Simulation summary

Q: What does PBE give for K4Pd3AuPb4 (C222)?
A: The calculated VBM–CBM gap is 0.00 eV.

Q: What does mBJ give for BiAlO3 (Imma)?
A: The calculated VBM–CBM gap is 2.60 eV.

Task: estimate the GW (G0W0 from PBE) result for AlBN2 (#156) (+2.4% uniaxial strain along [0001]).
Answer: calculated VBM–CBM gap 5.21 eV

As measured, AlGaO3 (alloy, R-3c) has a band gap of 6.45 eV (film, XPS energy-loss onset).
Task: estimate the PBEsol result for AlGaO3 (#148).
Answer: calculated VBM–CBM gap 4.03 eV

Q: What does LDA give for Ge3Ir4Ni2 (#38)?
A: The calculated VBM–CBM gap is 0.00 eV.

Task: estimate the HSE06@PBE result for Au3K3Sb2 (#166) (-1.5% uniaxial strain along [0001]).
Answer: calculated VBM–CBM gap 1.51 eV

Experimentally, SSeW (P3m1) has an optical gap of 1.89 eV (film, 1 layer, 4 K, reflectance contrast and photoluminescence).
Q: What does HSE06@PBE give for SSeW (#164) (+1% uniaxial strain along [11-20])?
A: The calculated VBM–CBM gap is 1.16 eV.

Q: What does PBEsol give for Pb3S7Zr2 (#139)?
A: The calculated VBM–CBM gap is 0.28 eV.

Task: estimate the r2SCAN result for LaPdSb2 (P4/nmm).
Answer: calculated VBM–CBM gap 0.00 eV

Task: estimate the PBEsol result for S3SeSn2 (#44) (+1.2% uniaxial strain along [100]).
Answer: calculated VBM–CBM gap 0.68 eV

Task: estimate the HSE06@PBE result for GeO8Si2Sn (#6) (+2% biaxial strain in the (001) plane, other dimensions held).
Answer: calculated VBM–CBM gap 3.67 eV

Q: What does rev-vdW-DF2 give for ReTe4W (#187)?
A: The calculated VBM–CBM gap is 0.00 eV.

Task: estimate the GW (G0W0 from PBE) result for antifluorite Li2Se.
Answer: calculated VBM–CBM gap 4.47 eV

When BaO3Ti (tetragonal, P4mm) is measured, the band gap is 3.2 eV.
Q: What does HSEsol give for BaO3Ti (#6)?
A: The calculated VBM–CBM gap is 3.41 eV.

Q: What does HSE06@PBE give for KNbO3 (Pm)?
A: The calculated VBM–CBM gap is 3.80 eV.

Task: estimate the PBEsol result for SSe7Ta4 (#8).
Answer: calculated VBM–CBM gap 0.00 eV